According to r2SCAN, LaCu₂ (space group P6/mmm) (at p = 2.5 GPa) has a computed band gap of 0.0 eV.

At the PBEsol level, rhombohedral Al₄C₃ (space group R3̄m) (at p = 5 GPa) shows a mean electron mass of 0.34 electron masses.

According to PBEsol, LuAuGe (space group P6₃mc) (remark: doubtful) has a density of states within about 0.2 eV of the Fermi level of 0.140 states/eV per atom.

At the PBEsol level, Al₃N₂P (space group P3m1) (cell parameters taken from Ga₃N₂P) shows a density of states within about 0.2 eV of the Fermi level of 0.103 states/eV per atom, a resistivity times mean free path, ρλ (mean over directions) of 54.64 10⁻¹⁶ Ω m² and a resistivity times mean free path, ρλ (in the basal plane) of 45.96 10⁻¹⁶ Ω m².

According to r2SCAN+SOC, ZrNbC (space group R3m) (on the lattice of TiNbC) has a density of states within about 0.2 eV of the Fermi level of 0.585 states/eV per atom and a mean Fermi velocity of 4.286 10⁵ m/s.

According to PBEsol, HfOS (space group P2₁3) has a density of 8.435 g/cm³, a lattice constant a of 5.629 Å and a mean distance from the Hf site to its 3 nearest neighbours of 2.056 Å. Measurements on it find a = 5.682 Å (single crystal, X-ray diffraction).

At the MACE-MPA-0 (machine-learned potential) level, CoRhAl3 (space group P3m1) shows an energy of formation of -0.6 eV per atom.

According to PET-OMAD-S (machine-learned potential), Si₃C (space group P4̄m2) (remark: doubtful: the cell and its end members may not have kept one structure) has an energy of mixing from Si and C in the Fd-3m structure of 196.5 meV/atom.

At the PBEsol on HSE06 bands + SOC level, w-BN (space group P63mc) (+0.8% biaxial strain in the (11-20) plane) shows an electron mobility at 300 K (mean over directions) of 2106 cm²/(V s), an electron mobility at 300 K (in the strained plane, on average) of 2120 cm²/(V s), an electron mobility at 300 K (normal to the strained plane) of 2080 cm²/(V s), a hole mobility at 300 K (mean over directions) of 562.1 cm²/(V s), a hole mobility at 300 K (in the strained plane, on average) of 361.2 cm²/(V s) and a hole mobility at 300 K (normal to the strained plane) of 964.0 cm²/(V s). Experimentally, unstrained BN (cubic, F-43m) has an electron mobility of 200 cm²/(V s) (300 K) and a hole mobility of 500 cm²/(V s) (300 K).

According to RPBE, B2 RuGa has a density of states within about 0.2 eV of the Fermi level of 0.967 states/eV per atom, a mean Fermi velocity of 4.505 10⁵ m/s, a Drude plasma energy (mean over directions) of 7.184 eV and a resistivity times mean free path, ρλ (mean over directions) of 5.906 10⁻¹⁶ Ω m².

According to PBEsol, NaLi₇Se₄ (space group P4̄3m) has a volume of 19 Å³ per atom.

At the SevenNet-l3i5 (machine-learned potential) level, B3 AlAs (+1.5% uniaxial strain parallel to [110]) shows a volume of 24 Å³ per atom. Measurements on unstrained AlAs (F-43m) find a volume of 22.67 Å³/atom (diffraction).

According to PET-OMat-S (machine-learned potential), wurtzite CdS (space group P6₃mc) (at p = 1 GPa) has a mean lattice thermal conductivity at 300 K of 14.30 W/(m K), a lattice thermal conductivity across the c axis at 300 K of 13.74 W/(m K), a lattice thermal conductivity along the c axis at 300 K of 15.43 W/(m K) and a mean lattice thermal conductivity at 300 K with a single isotope of each element of 15.04 W/(m K). Measurements on CdS (P63mc) at ambient pressure find a thermal conductivity of 20 W/(m K) (300 K, approximate). Measurements on CdS (greenockite, P63mc) at ambient pressure find a thermal conductivity of 14 W/(m K) (in the basal plane) and a thermal conductivity of 16 W/(m K) (along c).

At the RPBE+D3 level, zinc-blende BP (space group F-43m) shows a hole mass (harmonic mean over directions) of 0.280 m_e.

According to SevenNet-0 (machine-learned potential), ceria (CeO₂) (+2% uniaxial strain parallel to [111]) has a volume of 14 Å³ per atom. Measurements on unstrained CeO2 (Fm-3m) find a volume of 13.18 Å³/atom (298 K, diffraction).

At the PBE level, Cr (space group Im-3m) (at 8 GPa) shows an elastic constant C44 of 108.3 GPa, a Poisson's ratio (Hill average) of 0.300, a longitudinal speed of sound in a polycrystal of 7.831 km/s, a transverse speed of sound in a polycrystal of 4.186 km/s and an elastic Debye temperature of 621.8 K. Experiment gives Cr (Im-3m) at ambient pressure a Poisson's ratio of 0.21 (293 K), a longitudinal speed of sound of 6.65 km/s (isotropic), a transverse speed of sound of 4005 m/s (293 K) and a Debye temperature of 630 K (compiled low-temperature limit). Experiment gives Cr (bcc, Im-3m) at ambient pressure a C44 of 99 GPa (298 K).

According to PBEsol, MgZn₂S₂Se (space group I4̄m2) (remark: without LO-TO splitting) has a top optical phonon of 363 cm⁻¹.

According to r2SCAN+rVV10, Zn₂SeTe (space group P4̄m2) (+1% uniaxial strain parallel to [001]) has a computed band gap of 1.5 eV. As measured, unstrained ZnSe0.5Te0.5 (alloy, F-43m) has a band gap of 2.12 eV.

According to PBEsol, TaGa3 (space group I4/mmm) has a volume of 15 Å³ per atom. Experiment gives it a volume of 16.05 Å³/atom (diffraction).

According to optB88-vdW, Cs₂HfI₆ (space group Fm3̄m) has a shear modulus (Hill average) of 7.05 GPa, a Young's modulus (Hill average) of 18.00 GPa, an elastic constant C11 of 19.32 GPa, an elastic constant C12 of 10.52 GPa and an elastic constant C44 of 9.67 GPa.

According to PBEsol, CdSb2O6 (space group P-31m) (remark: doubtful) has a computed smallest direct gap of 1.841 eV.

At the PBEsol level, CuScO₂ (space group R3̄m) shows a density of 5.536 g/cm³, a mean distance to the nearest neighbour of 2.162 Å, a lattice constant a of 3.181 Å, a lattice constant c of 14.43 Å and a mean distance from the Cu site to its 6 nearest neighbours of 2.270 Å.

According to PBEsol, beta-SrCN₂ ((0001) in-plane biaxial strain of +1.6%) (remark: without LO-TO splitting) has a top optical phonon of 2034 cm⁻¹.

At the PBE level, alpha-Ta shows a bulk modulus of 203 GPa. Experiment gives Ta (Im-3m) a bulk modulus of 200 GPa (298 K, isothermal).